- zinc blende InAs, +3% (110) biaxial strain: PBE cell volume per atom 30.6 Å^3/atom; vs expt.: unstrained InAs (F-43m): volume = 27.79 Å³/atom (diffraction)
- TaW3Si8 (Pmmm): PBE maximum first-shell W–neighbour separation r_max 2.661 Å
- H2CdO2, two-dimensional (2D) nanosheet, -2% equibiaxial in-plane strain: PET-OMat-S (machine-learned potential) strain energy 3.758 meV per atom, average in-plane stress (tensile positive) -1.399 N/m
- Ni3Ga2Sn2 (Cm), uniaxial strain ∥ [100]: +1%: PBE maximum first-shell Ni–neighbour separation r_max 2.812 Å, mean lateral strain ε_lat -0.341 %